crystal; symmetry; system; method; cell volume per atom [Å³ per atom]; measured
CsScF4; P4/mmm, #123; -; DFT-r2SCAN; 18.7; -
cadmium indium selenide; I-42m, #121; -; r2SCAN+rVV10; 28.4; -
Li2ZnSiO4; I-42m; -; DFT-r2SCAN; 10.0; -
ZrSBr; Pmmn, #59; -; DFT-PBE; 28.2; -
Y3CdTe4; Pm-3m, #221; -; DFT-PBE; 29.9; -
Re3Ir; P63/mmc, #194; -; DFT-r2SCAN; 14.5; -
CaAu; Pm-3m, #221; -; DFT-PBEsol; 22.7; -
ZnNiF6; R-3, #148; -; r2SCAN+U; 11.1; -
MoAsTe; R-3m, #166; no spin; r2SCAN+D4; 22.3; -
PtS-type platinum(II) oxide; -; -; DFT-PBE; 13.2; volume = 12.34 Å³/atom (diffraction)
potassium trifluorostannate(II); Pmmn, #59; -; r2SCAN+rVV10; 18.9; KSnF3 (P-1): volume = 19.00 Å³/atom (293 K, diffraction)
HfTc4Ga; Cmmm, #65; -; DFT-r2SCAN; 15.1; -
RuAsP; Pmn21, #31; -; vdW-DF3-opt2; 15.7; -
Ca3CCl; P3m1; -; DFT-r2SCAN; 25.4; -
Ti2CuH2; I4/mmm, #139; -; DFT-r2SCAN; 10.0; -
zinc indium sulfide; P21/m, #11; -; DFT-r2SCAN; 23.5; ZnIn2S4 (R3m): volume = 22.90 Å³/atom (diffraction)
Pb3SnSe3I2; R3m, #160; -; r2SCAN+rVV10; 32.6; -
Ca3Sc4Al5; P4/mmm, #123; -; DFT-r2SCAN; 23.5; -
Cu6AlSn; Pmm2, #25; -; DFT-r2SCAN; 13.1; -
Rb3TaO4; Pnma, #62; -; r2SCAN+rVV10; 21.6; -
KHgAsO4; Fdd2, #43; -; DFT-r2SCAN; 15.2; -
KInO2; P63/mmc; -; DFT-r2SCAN; 14.5; -
YRh4B; P6/mmm; -; DFT-r2SCAN; 15.0; -
Ni2SnP; Pnma, #62; -; DFT-r2SCAN; 14.5; -